Computed values

When MgCaS$_{2}$ in I4$_{1}$/amd is calculated with HSE06, the theoretical band gap is 3.93 eV.
We ran HSE06 on MgGeV$_{2}$O$_{8}$ in P1 and found that its theoretical band gap is 4.47 eV.
We ran HSE06 on OsCeRa$_{2}$O$_{6}$ in R$\bar{3}$m and found that its theoretical band gap is 1.21 eV.
We ran r2SCAN on Zr$_{7}$Ba$_{2}$O$_{16}$ in P$\bar{3}$1c and found that its theoretical band gap is 4.33 eV.
When Al$_{3}$LuTe$_{6}$ in P$\bar{3}$1c is calculated with r²SCAN+rVV10, the theoretical band gap is 2.06 eV.
When Na4CuCl5 in P21/m is calculated with r²SCANh, the theoretical band gap is 4.45 eV.
When Sn$_{2}$Tl$_{2}$O$_{7}$ in Fd$\bar{3}$m is calculated with HSEsol, the theoretical band gap is 0.75 eV.
When CaBe(CO3)2 in P-4 is calculated with r2SCAN, the theoretical band gap is 6.08 eV.
When Ga$_{6}$CuCa in P4/mmm is calculated with r²SCAN+rVV10, the theoretical band gap is 0.00 eV.
When PdCO3 in P21/m is calculated with HSE06+D3, the theoretical band gap is 1.98 eV.
We ran r2SCAN on Hf2TaMoC4 in P63/mmc and found that its theoretical band gap is 0.00 eV.
When Hg3In2Te2O12 in Pn-3 is calculated with HSE06, the theoretical band gap is 1.32 eV.
When SrIr2P2 in Pnma is calculated with HSE06, the theoretical band gap is 0.00 eV.
We ran G0W0 with spin-orbit coupling on Lu$_{2}$Sc$_{2}$O$_{6}$H$_{2}$Se in R3m and found that its theoretical band gap is 2.89 eV.
When RuSnIn$_{14}$La$_{16}$O$_{48}$ in P$\bar{1}$ is calculated with r²SCANh, the theoretical band gap is 1.94 eV.
We ran DD-r²SCANH on Li3VO4 in Pmn21 and found that its theoretical band gap is 7.56 eV. Experimentally, it has an optical gap of 3.87 eV (single crystal, UV-visible transmission edge).